First-principles data

HSeY in P-6m2
functional: HSE06
magnetic moment: 0.0 Bohr magnetons per atom

ClCuLa3O5 in P4/nmm
functional: r²SCAN+rVV10
magnetic moment: 0.0 Bohr magnetons per atom

CdCoO4V in Imma
functional: r²SCAN
max. atomic moment: 2.53 Bohr magnetons
net magnetization: 0.00 T

Na4Ti5O12 in P-3
functional: r²SCAN
magnetic moment: 0.0 Bohr magnetons per atom

SrBr2 (strontium bromide) in P-3m1
functional: PBE
calculated minimum direct band gap: 4.59 eV

chalcostibite-type copper antimony diselenide
functional: a Pourbaix diagram (r²SCAN+D4, with tabulated energies of ions and oxides)
maximum percentage of non-O, non-H atoms lost to dissolution or gas evolution at pH 7 from −0.7 to 0.7 V: 75 %
volume of oxygen-bearing solid products relative to the original volume at the maximum Pourbaix decomposition energy (pH 7, −0.7 to 0.7 V): 0.0
maximum aqueous decomposition free energy ΔG_pbx between −0.7 and 0.7 V at pH 7: 0.91 eV/atom

AgBa2O3 in Immm
functional: HSE06
ρ_calc: 6.58 g/cm³

Cd2Mn2P3Rb in R3m
functional: r²SCAN+rVV10
ρ_calc: 4.64 g/cm³
energy above the convex hull of competing phases: 59 meV/atom
cohesive energy (E_coh): 3.04 eV/atom

F4O3S2 in P1
functional: r²SCAN+D4
magnetic moment: 0.0 Bohr magnetons per atom

F2OV2 in C2/c
functional: r²SCAN+U+rVV10
calculated minimum direct band gap: 1.66 eV

BaF6HgPb in P-6
functional: r²SCAN
V/N: 15 Å3/atom

(As2I4)(NH3) in P1
functional: r²SCAN+D4
magnetic moment: 0.0 Bohr magnetons per atom

F7LiV2 in C2/c
functional: r²SCAN+rVV10
V/N: 11 Å3/atom

As2SeTe2 in Cm
functional: r²SCAN
calculated minimum direct band gap: 1.58 eV

ordered K0.875Na0.125Si in Pa-3
functional: r²SCAN
V/N: 32 Å3/atom

2H-copper indium oxide in P63/mmc
functional: r²SCAN
heat of formation: -1.3 eV/atom

B4IrLu in Cmmm
functional: r²SCAN
V/N: 10 Å3/atom

Cl6LiVW in R3
functional: r²SCAN+U
remark: the magnetic order is undecided
magnetic moment: 0.7 Bohr magnetons per atom

Cu3MnO12Ru4 in Im-3
functional: r²SCAN
magnetic moment: 0.5 Bohr magnetons per atom

Ni2MnTeO6 in R3
functional: r²SCAN+U
max. atomic moment: 4.16 Bohr magnetons
net magnetization: 0.54 T
ferromagnetic stabilization energy relative to the lowest competing magnetic order: -13.2 meV per magnetic atom

N2NaU in R-3m
functional: r²SCAN
max. atomic moment: 0.94 Bohr magnetons
net magnetization: 0.00 T
ferromagnetic stabilization energy relative to the lowest competing magnetic order: -10 meV per magnetic atom

FeF3 (iron trifluoride) in P6322, double counting: following, kelvin: 600
functional: PBEsol+DMFT at 600 K
magnetic-ion PDOS normalized to the total DOS at the poorer DMFT gap edge (0 when the gap is absent or determined by a wide band): 51 %

NaBeAs in P4/nmm
functional: r²SCAN
ρ_calc: 3.44 g/cm³
energy above the convex hull of competing phases: 25 meV/atom
cohesive energy (E_coh): 3.09 eV/atom
expt.: NaBeAs (Ni2In type, P63/mmc): density 3.16 g/cm³ (directly measured density)

F4LiMn in P21/c
functional: r²SCAN
maximum altermagnetic splitting ΔE_max: 0.16 eV
average AM spin splitting: 0.056 eV
energy of the lowest non-altermagnetic order relative to the lowest altermagnetic order: -0.1 meV per magnetic atom

NaTl2InF6 in Fm-3m
functional: HSE06
calculated minimum direct band gap: 5.49 eV

TiF2 (titanium difluoride) in P42/mnm
functional: r²SCAN+U
current spin polarization along the optimal direction: 0.0 %
maximum altermagnetic splitting ΔE_max: 0.00 eV
average AM spin splitting: 0.000 eV
energy of the lowest non-altermagnetic order relative to the lowest altermagnetic order: -115.1 meV per magnetic atom

Co5Cu2Y12 in Imm2
functional: r²SCAN
magnetic moment: 0.1 Bohr magnetons per atom

BrF5 (bromine pentafluoride) in I4
functional: HSE06
calculated minimum direct band gap: 5.48 eV

N6Pa3U in P2/m
functional: PBE
magnetic moment: 0.0 Bohr magnetons per atom

CaKNaSn in P4/nmm
functional: HSE06
calculated band gap: 1.2 eV

IS4 in P2/c, anion: I
functional: r²SCAN+D4
energy change on hydrolysis to give HI: 0.76 eV per H₂O

Al3O6V in R32
functional: PBE
V/N: 9 Å3/atom